First-principles data

1. ScTiNi (P-62m): DFT (PBEsol) cell volume per atom 16 Å³ per atom
2. CdS (R3m), uniaxial strain ∥ [1-100]: -1.5%: hybrid DFT (HSE06) cell volume per atom 25 Å³ per atom; vs expt.: unstrained CdS (F-43m): volume = 24.81 Å³/atom (diffraction)
3. O₃PbSr (R-3c): DFT (r2SCAN) theoretical direct gap Eg,dir 0.783 eV; vs expt.: O3PbSr (Pnma): band gap = 1.76 eV (optical)
4. Co₂Fe₃MnNi₄ (Pmm2): DFT (r2SCAN) unit-cell edge length a 2.525 Å, b 3.542 Å, length of lattice vector c 12.70 Å, mass density 8.408 g/cm3, avg. NN distance rNN 2.476 Å
5. Cr2FePtNi2 (P4mm): MACE-MPA-0 (machine-learned potential) shear modulus (VRH average) 89.76 GPa, Young's modulus (Voigt–Reuss–Hill average) 228.9 GPa, elastic modulus C11 291.3 GPa, elastic modulus C12 50.25 GPa, elastic modulus C13 145.5 GPa, elastic modulus C33 286.6 GPa
6. BaGe₃O₄ (P-62c), +2.4% biaxial (10-10) strain at constant perpendicular cell length: DFT (r2SCAN) direction-averaged hole mass mh (harmonic mean) 0.897 m0, strain energy 7.070 meV per atom, average of the two in-plane principal stresses (tension taken as positive) 2.883 GPa
7. Ag (Im-3m), +2.4% uniaxial strain along [001]: optB88-vdW average DOS within approximately ±0.2 eV of the Fermi level 0.278 states/eV per atom, mean magnitude of the group velocity on the Fermi surface 13.95 10⁵ m/s
8. Hf3TiS4Se4 (P-3m1): HSE06+D3(BJ) theoretical energy band gap 0.5 eV
9. BaAu2HfSe4 (I222): DFT (r2SCAN) theoretical direct gap Eg,dir 1.818 eV
10. AlCr₂O₆Y (R3): HSEsol net magnetization 0.6 μB per atom
11. TaRhAuZn (I-4m2): DFT (r2SCAN) mass density 14.71 g/cm3, avg. NN distance rNN 2.785 Å, unit-cell edge length a 3.977 Å, length of lattice vector c 7.798 Å, Au-site bond length averaged over the 12 nearest neighbours 2.794 Å
12. cubic Cl₃KMn, at a pressure of 2 GPa: hybrid DFT (HSE06) theoretical energy band gap 5.6 eV
13. C6H5ClN2 (P-1), at 2 GPa: rVV10 theoretical direct gap Eg,dir 2.297 eV
14. CuRh₈ (I4/mmm): PBEsol+DMFT largest local d moment surviving at long times in the paramagnet 0.211 μ_B, largest instantaneous d-electron local moment 1.324 μ_B, ratio of the quasiparticle effective mass to the band mass 1.269
15. MgZn8 (I4/mmm): hybrid DFT (HSE06) average DOS within approximately ±0.2 eV of the Fermi level 0.276 states/eV per atom
16. CS₂ (Pa-3): DFT (LDA) formation energy per atom 1.5 eV/atom
17. MnPt₂Zr (P4/mmm): MS2 net magnetization 0.7 μB per atom
18. Ba₂OPo (P4/nmm): hybrid DFT (HSE06) theoretical energy band gap 2.5 eV
19. BiCa₂O₆Os (R-3), -1% isotropic strain within the (0001) plane: DFT (PBEsol) reflectivity R(λ = 589 nm) 22.76 %, refractive index at 589 nm 2.685, optical constant k at λ = 589 nm 0.571, refractive index at 193 nm 1.885, optical constant k at λ = 193 nm 1.181
20. La₂MgO₄ (Cmce), cell parameters taken from MgIn₂O₄: DD-RSH-CAM theoretical energy band gap 5.5 eV
21. NbTe₄Ti₂ (C2/m): DFT (PBEsol) shortest Nb–neighbor distance in the first coordination shell 2.757 Å, d_max from Nb to its first coordination shell 3.166 Å
22. HgCdSeTe (P3m1), +2.4% uniaxial strain along [1-100]: Stillinger-Weber (force field) cell volume per atom 31 Å³ per atom
23. Cl₆CsV (F-43m): PET-OMat-S (machine-learned potential) K0 5 GPa
24. CoNi₃Sn₂ (P-3m1), -3.6% biaxial (0001) strain at constant perpendicular cell length: r2SCAN+rVV10 average DOS within approximately ±0.2 eV of the Fermi level 0.600 states/eV per atom